At the PBEsol level, Ge2N2O (space group Cmc21) shows a lattice constant a of 9.345 Å, a length of lattice vector b of 5.785 Å, a length of lattice vector c of 5.129 Å, a density of 4.534 g/cm3, a mean nearest-neighbor separation of 1.791 Å and a smallest first-neighbour distance of oxygen of 1.768 Å. Measurements on it find a = 9.312, b = 5.755, c = 5.105 Å (diffraction, on the paper's own axes).

At the PBEsol level, AuAg3In (space group R3m) (-3% biaxial strain in the (0001) plane) shows a lattice constant a of 2.881 Å, a length of lattice vector c of 36.12 Å, a density of 12.19 g/cm3, a mean nearest-neighbor separation of 2.869 Å, a smallest first-neighbour distance of indium of 2.881 Å and a longest In bond length in the first coordination shell of 3.016 Å.

According to PBE, BaHfAu8Sb4 (space group C2/m) has a lattice constant a of 16.05 Å, a length of lattice vector b of 5.337 Å, a length of lattice vector c of 7.553 Å, a density of 12.21 g/cm3, a mean nearest-neighbor separation of 2.833 Å and a cell angle beta (conventional cell) of 90.14 °.

According to PBEsol, ordered Mg0.5Hg0.5Se (space group R3m) (pressurized to 4.5 GPa) has a lattice constant a of 4.197 Å, a length of lattice vector c of 20.03 Å, a density of 6.242 g/cm3, a mean nearest-neighbor separation of 2.530 Å and a Hg-site bond length averaged over the 4 nearest neighbours of 2.591 Å.

At the PBEsol level, PdPb4 (space group Ccce) (uniaxial [010] strain of +1%) shows a lattice constant a of 6.704 Å, a length of lattice vector b of 12.32 Å, a length of lattice vector c of 6.528 Å, a density of 11.52 g/cm3, a mean nearest-neighbor separation of 2.862 Å and a smallest first-neighbour distance of palladium of 2.862 Å.

At the PBE level, LiAgClBr (space group P4/mmm) shows a lattice constant a of 3.956 Å, a length of lattice vector c of 5.606 Å, a density of 4.356 g/cm3, a mean nearest-neighbor separation of 2.797 Å, a smallest first-neighbour distance of lithium of 2.797 Å and a longest Li bond length in the first coordination shell of 2.803 Å.

According to PBE, α-Sn (space group Fd-3m) has a lattice constant a of 6.656 Å, a density of 5.347 g/cm3, a mean nearest-neighbor separation of 2.882 Å and a shortest interatomic distance involving Sn of 2.882 Å. Experimentally, it has a = 6.489 Å (298 K, semiconducting form) and a density of 5769 kg/m³, or 5.769 g/cm³ (α, 293 K).

According to r2SCAN, W3ReO12 (space group Cm) (pressurized to 5 GPa) has a lattice constant a of 10.66 Å, a length of lattice vector b of 10.67 Å, a length of lattice vector c of 3.789 Å, a density of 7.161 g/cm3 and a mean nearest-neighbor separation of 1.822 Å.

According to PBEsol, In3Ga2P3As2 (space group R3m) has a lattice constant a of 4.092 Å, a length of lattice vector c of 50.30 Å, a density of 4.962 g/cm3, a mean nearest-neighbor separation of 2.488 Å, a smallest first-neighbour distance of indium of 2.524 Å and a longest In bond length in the first coordination shell of 2.568 Å.

At the PBEsol level, AlNbO4 (aluminum niobate) (space group P-4m2) shows a lattice constant a of 3.377 Å, a length of lattice vector c of 5.118 Å, a density of 5.232 g/cm3 and a mean nearest-neighbor separation of 1.901 Å.

According to PBEsol, vesignieite (BaH2Cu3V2O10) (space group C2/m) (+1% biaxial strain parallel to (010)) has a lattice constant a of 10.29 Å, a length of lattice vector b of 5.904 Å, a length of lattice vector c of 7.867 Å, a density of 4.705 g/cm3, a mean nearest-neighbor separation of 1.631 Å and a smallest first-neighbour distance of copper of 1.894 Å. As measured, BaH2Cu3V2O10 (C2/m) has a = 10.271, b = 5.911, c = 7.711 Å (on the paper's own axes). As measured, unstrained BaH2Cu3V2O10 (vesignieite) has a density of 4.604 g/cm³ (single crystal, observed specific gravity).

At the PBEsol level, Na2TlScBr6 (space group Fm-3m) (at 8 GPa) shows a lattice constant a of 10.49 Å, a density of 4.452 g/cm3, a mean nearest-neighbor separation of 2.760 Å and a Na-site bond length averaged over the 12 nearest neighbours of 3.713 Å.

At the PBE level, Cu6GaBi (space group P-6m2) shows a lattice constant a of 5.674 Å, a length of lattice vector c of 4.204 Å, a density of 9.349 g/cm3, a mean nearest-neighbor separation of 2.595 Å, a smallest first-neighbour distance of bismuth of 2.793 Å and a longest Bi bond length in the first coordination shell of 2.837 Å.

At the PBE level, Ga6N5P (space group Cm) (+1% biaxial strain parallel to (001)) shows a lattice constant a of 12.46 Å, a length of lattice vector b of 3.364 Å, a length of lattice vector c of 7.890 Å, a density of 5.421 g/cm3, a mean nearest-neighbor separation of 2.012 Å and a smallest first-neighbour distance of nitrogen of 1.970 Å.

At the PBE+U level, EuY2S4 (space group I-42d) shows a lattice constant a of 8.501 Å and a length of lattice vector c of 8.468 Å.

According to PBE, ZrTa3N4 (space group R-3m) (pressurized to 2 GPa) has a lattice constant a of 3.148 Å, a length of lattice vector c of 30.74 Å, a density of 13.03 g/cm3 and a mean nearest-neighbor separation of 2.206 Å.

According to LDA, ordered Ge1.5Si1.5N4 (space group R3) has a lattice constant a of 9.323 Å, a length of lattice vector c of 5.724 Å, a density of 4.789 g/cm3 and a mean nearest-neighbor separation of 1.756 Å.

According to PBE+D3(BJ), ZrPtS4 (space group P2/m) (uniaxial [010] strain of +1.5%) has a lattice constant a of 5.578 Å, a length of lattice vector b of 3.662 Å, a length of lattice vector c of 5.808 Å, a density of 5.811 g/cm3, a mean nearest-neighbor separation of 2.454 Å and a smallest first-neighbour distance of zirconium of 2.541 Å.

According to PBE+U, CdCrGeO5 (space group C2/c) has a lattice constant a of 6.826 Å, a length of lattice vector b of 8.871 Å, a length of lattice vector c of 7.154 Å and a cell angle beta (conventional cell) of 115.2 °.

According to r2SCAN, HfSn3S8 (space group Cmmm) (pressurized to 1.5 GPa) has a lattice constant a of 9.285 Å, a length of lattice vector b of 12.81 Å, a length of lattice vector c of 4.527 Å, a density of 4.878 g/cm3, a mean nearest-neighbor separation of 2.535 Å and a S-site bond length averaged over the 4 nearest neighbours of 2.737 Å.

According to PBEsol, ordered Ga0.5Al1.5O3 (space group R3) (uniaxial [0001] strain of +3%) has a lattice constant a of 4.805 Å, a length of lattice vector c of 13.52 Å, a density of 4.547 g/cm3, a mean nearest-neighbor separation of 1.881 Å, a smallest first-neighbour distance of oxygen of 1.875 Å and a longest O bond length in the first coordination shell of 2.107 Å.

At the PBEsol level, ordered SrZr0.5Ti0.5O3 (space group Fm-3m) shows a lattice constant a of 8.016 Å, a density of 5.292 g/cm3 and a mean nearest-neighbor separation of 2.135 Å.

According to PBE, Mn3Co3Pt2 (space group P-4m2) (uniaxial [001] strain of +0.5%) has a lattice constant a of 3.687 Å, a length of lattice vector c of 7.666 Å, a density of 11.66 g/cm3, a mean nearest-neighbor separation of 2.605 Å, a smallest first-neighbour distance of cobalt of 2.604 Å and a longest Co bond length in the first coordination shell of 2.712 Å.

At the PBE level, ScNbFe4 (space group P-6m2) (pressurized to 7.5 GPa) shows a lattice constant a of 4.798 Å, a length of lattice vector c of 7.818 Å, a density of 7.697 g/cm3, a mean nearest-neighbor separation of 2.520 Å, a smallest first-neighbour distance of iron of 2.367 Å and a longest Fe bond length in the first coordination shell of 2.431 Å.